{"formula": "(1 0 0) Al2BP2As surface", "sg": "I-4m2, tetragonal", "case": "9.1-Å-thick slab", "xc": "r2SCAN meta-GGA", "ionization potential [eV]": 5.13}
{"formula": "In5GaAl2As8", "sg": "Pm, monoclinic", "case": "neutral indium vacancy defect (site 5 of 5), vs. pure elements, 32 atoms/cell", "xc": "DFT-LDA", "remark": "doubtful: it includes the strain energy of another functional's geometry", "formation energy E_f [eV]": 3.33}
{"formula": "LaNi2Ga5", "sg": "Immm", "xc": "PET-OMat-S (machine-learned potential)", "cell volume per atom [Å3/atom]": 17.3}
{"formula": "(1 1 0) ScAgZn2 surface", "sg": "Fm-3m, cubic", "case": "9.0-Å-thick slab", "xc": "HSE12s", "remark": "doubtful: it includes the strain energy of another functional's geometry", "E_surf [J/m²]": 1.14}
{"formula": "Hf2TiV2S10", "sg": "P-3m1, trigonal", "xc": "MVS", "DOS within ~0.4 eV of EF [states/eV per atom]": 0.312, "spin polarization near the Fermi level [%]": 83.36, "maximum local spin moment [Bohr magnetons]": 1.211}
{"formula": "ordered In0.5Al0.5N", "sg": "Pmn2_1, orthorhombic", "xc": "HSE06 hybrid DFT", "calculated largest energy gap near the Fermi level [eV]": 2.260, "calculated energy separation between the highest filled and lowest empty states [eV]": 2.260, "lab value": "In0.5Al0.5N (alloy, wurtzite, P63mc): optical gap 2.56 eV (film, sputtered on sapphire, degenerate n-type 10^20-10^21 cm-3, Burstein-Moss shifted)"}
{"formula": "(1 0 0) Ti7Rh surface", "sg": "Immm, orthorhombic", "case": "4.6-Å-thick slab", "xc": "HISS", "calculated band gap [eV]": 0.00}
{"formula": "Zr3Te", "sg": "P4/mmm, tetragonal", "xc": "SevenNet-0 (machine-learned potential)", "remark": "without LO-TO splitting", "highest phonon wavenumber at q = 0 (without LO–TO splitting) [1/cm]": 160}
{"formula": "CdSn2I6", "sg": "C2/m, monoclinic", "case": "sheet, 1-layer slab", "xc": "HSE12s", "electron affinity (EA) [eV]": 3.59}
{"formula": "BaMg2Au", "case": "(001) film, film thickness ~13 Å, plane indexed on the ordered lattice, Cd replacing the outermost Mg atoms", "xc": "r2SCAN meta-GGA", "DOS within ~0.2 eV of EF [states/eV per atom]": 0.612}
{"formula": "zincblende magnesium selenide", "xc": "AFQMC", "bulk modulus B0 [GPa]": 53, "lab value": "MgSe (Fm-3m): bulk modulus 62.8 GPa (powder, energy-dispersive X-ray diffraction under pressure)"}
{"formula": "Ti4FeNi", "sg": "P4/mmm, tetragonal", "xc": "EAM (force field)", "GH [GPa]": 37.28, "modulus of elasticity (Hill average) [GPa]": 101.5, "elastic stiffness coefficient c11 [GPa]": 141.1, "elastic stiffness coefficient c12 [GPa]": 115.0, "elastic stiffness coefficient c13 [GPa]": 116.6, "elastic stiffness coefficient c33 [GPa]": 126.8}
{"formula": "FeSi-type ruthenium monosilicide", "sg": "P2_13, cubic", "case": "gold incorporated on the silicon sublattice, substituted fraction x = 1/16", "xc": "r2SCAN meta-GGA", "lattice constant a [angstrom]": 4.733, "avg. dopant–NN distance (13 neighbors) [angstrom]": 2.763, "relative change in mean atomic volume [%]": 1.552}
{"formula": "K3ReH6", "sg": "Fm-3m, cubic", "case": "rubidium incorporated on the potassium sublattice (6-fold site), substituted fraction x = 1/12", "xc": "BLYP", "remark": "doubtful: it includes the strain energy of another functional's geometry", "ΔE_sub [eV]": 0.25}
{"formula": "TlCdBr3", "sg": "Pnma", "xc": "r2SCAN meta-GGA", "formation enthalpy [eV per atom]": -1.16}
{"formula": "Zr3InB", "sg": "Pm-3m", "case": "neutral B vacancy, 35-atom cell, from the pure elements", "xc": "BEEF-vdW", "remark": "doubtful: it includes the strain energy of another functional's geometry", "formation energy E_f [eV]": 1.49}